Calculated properties

According to HISS+SOC, ScHf2N3 in #164 has a computed bandgap of 0.00 eV.
At the r²SCAN level, RbAuS in #63 (in the unit cell of KAuS) shows a minimum optical phonon frequency ω_min at the Γ point (imaginary modes negative) of 39.92 cm^-1.
According to r2SCAN+D3(BJ)-ATM, Al4TiGeO10 in #38 has a me* of 4.22 m₀.
According to PBEsol, Al5AsSb4 in R3m (+3% uniaxial strain along [1-100]) has a minimum optical phonon frequency ω_min at the Γ point (imaginary modes negative) of 36.83 cm^-1.
According to LMBJ, Cu2MnSiSe2Te2 in #42 has a directional harmonic mean hole mass ⟨1/mh*⟩⁻¹ of 0.426 m₀ and a maximum site-projected spin moment of 4.219 μB.
At the rVV10 level, W2CoIrNi2Si6 in #42 (remark: doubtful: it includes the strain energy of another functional's geometry) shows a formation energy from the elements of -0.10 eV per atom.
At the MACE-MPA-0 (machine-learned potential) level, CsKPH in #156 shows a formation energy from the elements of -0.32 eV per atom.
At the PBEsol level, MgHg4STe4 in #119 ((001)-plane biaxial strain: +1.5%) shows an atomic volume of 32.5 Å³ per atom.
According to PBEsol, AgSc4AlSe8 in #111 (remark: without LO-TO splitting) has a highest Γ-point phonon frequency of 351 cm^-1.
At the r2SCANh level, CaAl2Si2-type BaCd2As2 in P-3m1 (at 0.5 GPa) shows a computed bandgap of 1.18 eV. Measurements on BaCd2As2 (CaAl2Si2-type trigonal, P-3m1) at ambient pressure find a band gap of 0.4 eV (ceramic, four-probe electrical resistivity versus temperature).
According to PBEsol+D3(BJ), silica in #5 ((010)-plane biaxial strain: -1.6%) has a computed bandgap of 5.79 eV. As measured, unstrained SiO2 (phase not stated) has a band gap of 9.0 eV (indirect).
According to PBEsol+D3(BJ), Li2AgAsS4 in I-42m has an atomic volume of 19.6 Å³ per atom.
According to PBEsol+DMFT, MnFe2Si in Fm-3m (-1.5% uniaxial strain along [001]) has a computed bandgap of 0.00 eV.
At the MS-B86bl level, β-beryllium oxide shows an atomic volume of 7.3 Å³ per atom. Experimentally, it has a volume of 6.97 Å³/atom (diffraction).
According to HSE06, Cs2SrCdCl6 in #225 ((110)-plane biaxial strain: -0.8%) has a computed bandgap of 5.61 eV.
At the LDA level, ordered CoSn1.5Ge0.5 in #224 shows an atomic volume of 17.7 Å³ per atom.
At the LDA level, AuCu2Zn in #123 shows a computed bandgap of 0.00 eV.
At the HSE06 level, Mg2AlGa3O8 in Cm shows an average bond length from Al to its 6 closest atoms of 1.932 Å and an average bond length from Ga to its 6 closest atoms of 1.992 Å.
According to HISS+SOC, TaTe4 in P4/mcc (+1.6% uniaxial strain along [001]) has a ΔE vs. the undeformed cell of 2.298 meV per atom and an axial stress under uniaxial loading (tensile positive) of 1.604 GPa.
At the HSE06 level, Al5NP4 in #160 shows a computed bandgap of 1.38 eV.
At the PBEsol level, TiWCoPt in Pmmm shows an atomic volume of 13.8 Å³ per atom.
According to HSE06, Zn2PtO4 in #65 (remark: doubtful) has a directional harmonic mean hole mass ⟨1/mh*⟩⁻¹ of 0.960 m₀.
According to r²SCAN, weberite-type La3TaO7 in Cmcm (-0.5% uniaxial strain along [100]) has a ΔE vs. the undeformed cell of 0.205 meV per atom and an axial stress under uniaxial loading (tensile positive) of -0.880 GPa.
According to PET-OMAD-S (machine-learned potential), MgPb3SnS5 in R3m (-3.6% uniaxial strain along [0001]) has an atomic volume of 23.4 Å³ per atom.
At the HSEsol level, Ti4GeC2S in #187 shows a density of states within about 0.2 eV of the Fermi energy of 0.306 states/eV per atom.
According to N12-SX, Bi2ScAlO6 in #146 ((0001) in-plane biaxial strain of +1.5%, no out-of-plane cell relaxation) has a computed Eg^dir of 4.394 eV.
At the LDA level, MgRh2NiC in P4/mmm (-1.6% biaxial strain in the (110) plane) shows an atomic volume of 11.8 Å³ per atom.
At the r2SCAN+rVV10 level, KCsAl2Si2 in #99 shows a density of states within about 0.2 eV of the Fermi energy of 0.104 states/eV per atom.
According to PET-OMat-S (machine-learned potential), Zr2Si in I4/mcm (-0.8% biaxial strain in the (001) plane) has a ΔE vs. the undeformed cell of 1.754 meV per atom and an average in-plane normal stress (+ tensile, − compressive) of -1.848 GPa.
According to PBEsol, LaAg2GeSi in #107 has an elastic modulus C33 of 159.5 GPa, an elastic modulus C44 of 70.52 GPa, a Poisson's ratio from the Hill-averaged bulk and shear moduli of 0.264, an aggregate compressional wave velocity VP of 4.760 km s⁻¹, a polycrystalline transverse sound velocity of 2.696 km s⁻¹ and a Debye temperature (elastic) of 330.9 K.
At the r²SCAN level, Na2Bi2O2SSe in P4mm (+0.75% uniaxial strain along [001]) shows a unit-cell parameter a of 4.032 Å, a c-axis lattice parameter of 9.465 Å, a mass density of 6.550 g/cm³, an average distance from each atom to its closest neighbor of 2.538 Å, a distance from sodium to the closest atom in its first coordination shell of 2.700 Å and a maximum first-shell bond length around sodium of 2.851 Å.
According to HSE06, CaFeOS in P21 (-1.2% biaxial strain in the (100) plane) has a magnetic moment of 0.00 μB/atom.